Calculated properties

3R-NbS2 | HSE06+D3(BJ) (remark: without LO-TO splitting) | highest zone-center phonon frequency 411 cm-1; vs experiment: highest zone-centre phonon = 450 cm⁻¹ (3-layer polytype, Raman spectroscopy)